Calculated properties

* VIr2Zn (space group P4/mmm), +2% biaxial strain in the (001) plane: PET-OMat-S (machine-learned potential) E_strain 7.543 meV per atom, average in-plane normal stress (+ tensile, − compressive) 4.115 GPa
* AlB2-type TaB2: AM05+SOC (remark: doubtful: it includes the strain energy of another functional's geometry) E_f -0.72 eV per atom; vs experiment: formation enthalpy = -52 kcal/mol, or -0.752 eV/atom (AlB2 type, 298 K)
* CrTaC (space group P3m1, no. 156), (11-20) biaxial strain, ε = -0.75%: r2SCAN+SOC electronic DOS in a window of about ±0.2 eV centered on the Fermi energy 0.420 states/eV per atom, ⟨vF⟩ 4.039 10⁵ m/s
* Ni2CuAl (space group I4/mmm), +1% biaxial strain in the (001) plane: DFT (r2SCAN) average volume per atom 11.3 A^3/atom
* Ag3In2GaTe6 (space group C2): DFT (r2SCAN) lattice parameter a 14.57 Å, b lattice parameter 6.330 Å, lattice constant c 9.123 Å, density ρ 5.842 g/cm³, average nearest-neighbor distance 2.735 Å, angle between the a and c axes of the conventional cell 110.3 deg
* LuH2Br (space group R-3m): r2SCAN+D3(BJ) lowest Γ-point phonon frequency excluding acoustic modes (imaginary reported as negative) 46.37 cm-1
* SrCs2F4 (space group I4/mmm, no. 139), at 2 GPa: PET-MAD-S 1.6 (machine-learned potential) average volume per atom 22.8 A^3/atom
* ordered Al0.5In0.5As0.25Sb0.75 (space group C2, no. 5): PET-OMat-S (machine-learned potential) GH 24.36 GPa, Young's modulus (Voigt–Reuss–Hill average) 62.00 GPa, largest normal-mode wavenumber at the simulation cell's Brillouin-zone center 312.4 cm-1, mixing enthalpy with respect to I-42m In4AsSb3 and I-42m Al4AsSb3 4.276 meV per atom, νH 0.273, empirical Vickers hardness estimate 3.678 GPa
* Cs2GeF4Br2 (space group I4/mmm, no. 139): hybrid DFT (HSE06) E_f -2.34 eV per atom
* HgCuAgSiTe4 (space group I-4, no. 82): DFT (PBEsol) lowest Γ-point phonon frequency excluding acoustic modes (imaginary reported as negative) 28.11 cm-1
* In2ZrY2 (space group Immm, no. 71): TM electronic DOS in a window of about ±0.2 eV centered on the Fermi energy 1.152 states/eV per atom
* Nb3TiC4 (space group Pm-3m, no. 221), at the lattice parameters of Nb3CrC4: DFT (r2SCAN) lowest Γ-point phonon frequency excluding acoustic modes (imaginary reported as negative) 220.0 cm-1
* CsNaAg2Te2 (space group P-3m1): SevenNet-0+D3(BJ) (machine-learned potential) GH 9.69 GPa, Young's modulus (Voigt–Reuss–Hill average) 25.69 GPa, stiffness matrix element C11 51.36 GPa, stiffness matrix element C12 26.49 GPa, stiffness matrix element C13 16.25 GPa, stiffness matrix element C33 24.08 GPa
* ordered ZnS0.25Se0.75 (space group P3m1, no. 156), (0001) biaxial strain, ε = -0.5%: evGW@r2SCAN calculated energy band gap 3.09 eV
* BeCsAs (space group P-6m2, no. 187): hybrid DFT (HSE06) calculated min. direct gap 1.619 eV
* LaFe2In2B (space group P4/mmm): SOGGA electronic DOS in a window of about ±0.2 eV centered on the Fermi energy 0.706 states/eV per atom
* ordered In0.2Ga0.8Sb (space group I-4m2, no. 119): DFT (PBEsol) lowest Γ-point phonon frequency excluding acoustic modes (imaginary reported as negative) 36.27 cm-1, lattice thermal conductivity at room temperature, averaged over x, y and z 12.30 W/m·K, lattice thermal conductivity perpendicular to the c axis at room temperature 14.17 W/m·K, directionally averaged lattice thermal conductivity at room temperature without isotope scattering 12.46 W/m·K; vs experiment: In0.2Ga0.8Sb (alloy, F-43m): thermal conductivity = 0.068 W/(cm K) (polycrystal, 300 K)
* GaS (space group Pnnm): PBEsol+D3(BJ) (remark: doubtful: it relaxed to a cell whose proportions differ from the given one's by over 8%) average volume per atom 18.5 A^3/atom; vs experiment: GaS (P63/mmc): volume = 21.57 Å³/atom (diffraction)
* K2In2SiGe3O12 (space group P1): DFT (r2SCAN) (remark: doubtful) hole effective mass mh* harmonically averaged over directions 4.468 m₀
* GaSb4P2As3 (space group I-4m2): DFT-LDA (remark: without LO-TO splitting) highest phonon wavenumber at q = 0 (without LO–TO splitting) 341 cm-1
* ordered CsPbI2.5Br0.5 (space group Amm2, no. 38): DFT (r2SCAN) E_f -1.38 eV per atom
* GaRhSr (space group P4/nmm, no. 129), (001) biaxial strain, ε = +0.75%: DFT (r2SCAN) average volume per atom 24.1 A^3/atom
* GaAu2Mg (space group P4/mmm, no. 123): DFT (PBEsol) E_f -0.38 eV per atom
* ordered AlAs0.25P0.75 (space group Pmm2, no. 25): DFT-LDA hole effective mass mh* harmonically averaged over directions 0.332 m₀